Compound; Space group; System; Theory; Result; experiment
orthorhombic ordered PdGe0.5Si0.5; Pmn2_1; -; DFT (PBE); atomic volume 16.0 Å³ per atom; -
trigonal H1 Si3; P-3m1; ultrathin sheet, number of layers: 1; WC; ionization potential (IP) 4.58 eV; -
rhombohedral FeCl2 (iron dichloride); R-3m; -; DFT (PBE); net magnetic moment μ 1.33 μ_B/atom; saturation moment per atom 1.467 μB (single crystal, in a saturating field, 4.2 K, saturation magnetisation above the metamagnetic transition)
hexagonal Mo1 S2 Se2 W1; P-6m2; Nb_W defect, 1/4 substitution; PBE+D3(BJ); "lattice parameter a 3.236 Å; lattice parameter c 12.29 Å; average bond length at the dopant site (6 nearest neighbors) 2.450 Å; atomic volume change ΔΩ/Ω_0 0.330 %"; -
MAX-phase Ta2GaC (11-20) surface; -; 7.7 Å thick; DFT (PBEsol); γ_surf 2.94 J/m²; -
zinc-blende gallium monoarsenide (110) surface; -; 6.0 Å thick; DFT (PBEsol); ionization potential (IP) 5.03 eV; ionisation energy 5.47 eV ((110) face, 300 K, photoelectric threshold)
Co1 Fe2; -; (010)-oriented slab, ~8 Å slab cut parallel to the {110} planes of the cubic parent structure; DFT (PBEsol); vacuum work function 5.01 eV; -
monoclinic C6 Hf5 Ti1; C2/m; -; PET-MAD-S 1.6 (machine-learned potential); frequency of the lowest Γ-point optical mode (negative values denote imaginary frequencies) 108.5 cm^-1; -